First-principles data

formula, symmetry, case, observed, method, remark, result
Ni3PdSc4, "R-3m, No. 166", "palladium-site silver (AgPd), 1 in every 4 substituted", -, r2SCAN meta-GGA, -, substitution energy 1.44 eV
Zr3HfO8, "C222, No. 21", "zirconium-site scandium (ScZr) (site 1 of 2), 1 in every 12 substituted", -, HSE06 hybrid DFT, -, calculated widest gap near the Fermi level 4.034 eV; calculated gap between filled and empty levels 1.510 eV; net spin moment of the cell 1 μB; largest spin moment on one atom 0.451 μB
YCaO2Cl, "C2/m, No. 12", "(010) surface plane, t_film = 5.9 Å", -, HISS, -, calculated smallest direct gap 5.340 eV
Al2BP3, -, "(100) film, about 7 Å thick (on the ordered crystal's own axes), with N for the outermost P", -, HISS, -, ionization energy 5.37 eV
corundum-type V2O3, R-3c, -, "V2O3 (monoclinic, antiferromagnetic insulator, C2/c): band gap 0.75 eV (single crystal, optical conductivity)", HSE06 hybrid DFT, doubtful, calculated band gap 0.71 eV
ZnV4C2S, "P-6m2, No. 187", "(11-20) surface plane, t_film = 6.0 Å", -, GGA-PBEsol, -, work function 4.06 eV
chalcopyrite zinc germanium phosphide, "I-42d, No. 122", -, band gap 2.1 eV (chalcopyrite), HSE06 hybrid DFT, -, calculated widest gap near the Fermi level 1.879 eV; calculated gap between filled and empty levels 1.879 eV
Te2SeO7, "Pmn21, No. 31", "two-dimensional crystal, 2-layer slab", -, rVV10, -, cleavage energy 0.80 J/m2
HfAg2Rb2S4, "C222, No. 21", "hafnium-site antimony (SbHf), 1 in every 4 substituted", -, r2SCAN meta-GGA, -, calculated gap between filled and empty levels 0.537 eV
SrBaGeS4, "P21/m, No. 11", -, -, M11, -, onset of strong absorption (10 per μm) 8.610 eV; reflectance at 589 nm 8.937 %; refractive index at 589 nm 1.853; extinction coefficient at 589 nm 0.000; refractive index at 193 nm 2.076; extinction coefficient at 193 nm 0.000
SrZn2P2, P-3m1, "(11-20) surface, 8.1 Å film", "SrZn2P2 (P-3m1): ionisation energy 5 eV (powder, photoelectron yield spectroscopy)", optB86b-vdW, -, ionization energy 4.06 eV
B20 osmium monosilicide, -, -, -, HSE06 hybrid DFT, doubtful: two programs disagree under PBEsol, hole mass (harmonic mean over directions) 0.791 m_e
GaZn3Y4, "R-3m, No. 166", -, -, r2SCAN meta-GGA, -, density of states within about 0.4 eV of the Fermi level 0.693 states/eV per atom; shear modulus (Hill average) 41.23 GPa; Young's modulus (Hill average) 102.6 GPa; elastic constant C11 130.0 GPa; elastic constant C12 39.88 GPa; elastic constant C13 31.57 GPa
Fe4NiInGa, Cm, -, -, r2SCAN meta-GGA, -, volume 13.1 Å³/atom
CoPdO2 delafossite, -, "palladium-site yttrium (YPd), 1 in every 7 substituted", -, r2SCAN+SOC, -, substitution energy -3.99 eV
Cu2LiKBr4, "I222, No. 23", "(001) surface plane, t_film = 12.5 Å", -, r2SCAN meta-GGA, -, ionization energy 5.42 eV
beta-SeO2, Pmc21, "Fe substituting for Se (site 2 of 2), 1 in 8", -, PBEsol+SOC, -, "net spin moment of the cell 3.998 μB; largest spin moment on one atom 2.942 μB; largest orbital moment on one atom, in size 0.006 μB"
YClBr2, C2/m, "sheet, 5 layers", -, PET-OMat-S+D3(BJ) (machine-learned potential), -, cleavage energy 0.16 J/m2
W2STe3, "Pm, No. 6", "two-dimensional crystal, 1L", -, r2SCAN+D3(BJ), -, mean distance to the nearest neighbour 2.592 Å; height between the outermost atoms 3.794 Å; lattice constant a 3.389 Å; lattice constant b 6.234 Å
rutile-type silica, -, "silicon-site lead (PbSi), 1 in every 16 substituted", -, vdW-DF2, -, substitution energy 8.34 eV
Zr2MnIn2S6, "C2/m, No. 12", -, -, HSE06 hybrid DFT, not the ground state, shortest distance between two atoms 2.561 Å
Bi2Ni2HfMg, "I-42d, No. 122", -, -, GGA-PBEsol, -, shear modulus (Hill average) 54.43 GPa; Young's modulus (Hill average) 137.8 GPa; elastic constant C11 179.8 GPa; elastic constant C12 59.56 GPa; elastic constant C13 56.42 GPa; elastic constant C33 178.0 GPa
Rb5ClI4, Immm, "(010) surface, 10.8 Å film", -, HSE06 hybrid DFT, -, calculated smallest direct gap 4.784 eV
AgMg2Ca3, "P4/mmm, No. 123", "neutral magnesium-on-silver antisite defect (MgAg), 24-atom host supercell", -, optB88-vdW, -, density of states within about 0.4 eV of the Fermi level 0.785 states/eV per atom
Bi3Y6TeSe2, "C2/m, No. 12", "(010) surface plane, t_film = 19.2 Å", -, HSE06 hybrid DFT, -, calculated band gap 0.00 eV
AlBAs2, "R3m, No. 160", "(11-20) surface plane, t_film = 7.3 Å", -, DFT-LDA, -, electron affinity 4.63 eV
Sb2SSeI2, "Pm, No. 6", "two-dimensional crystal, 1L", -, HSE06+D3(BJ), doubtful, electron affinity 4.33 eV
Sn2Ca6NF, "Fm-3m, No. 225", "neutral calcium self-interstitial (Ca(i)), 30-atom host supercell", -, HSEsol, "doubtful: the moment doesn't fit the electron count, so bands are partly filled on this k-mesh", calculated widest gap near the Fermi level 0.359 eV; calculated gap between filled and empty levels 0.000 eV; net spin moment of the cell 1 μB; largest spin moment on one atom 0.111 μB
GaZnSc2, "Fm-3m, No. 225", "(110) surface plane, t_film = 4.7 Å", -, HISS, doubtful: it includes the strain energy of another functional's geometry, surface energy 1.43 J/m2
L21 AlCu2Ti, -, "aluminum-site cobalt (CoAl), 1 in every 8 substituted", -, r2SCAN meta-GGA, -, lattice constant a 5.965 Å; mean distance from the doped site to its 8 nearest neighbours 2.620 Å; change in volume per atom -0.788 %
VRh, P4/mmm, "Mn substituting for V, 1 in 16", -, r2SCAN meta-GGA, -, lattice constant a 2.711 Å; lattice constant c 3.629 Å; mean distance from the doped site to its 12 nearest neighbours 2.598 Å; change in volume per atom -0.459 %
ZrSrSbAsO8, "Cm, No. 8", -, -, HSE06 hybrid DFT, doubtful: the cell and its end members may not have kept one structure, energy of mixing from SrZrAs2O8 and SrZrSb2O8 in the C2/m structure 37.27 meV/atom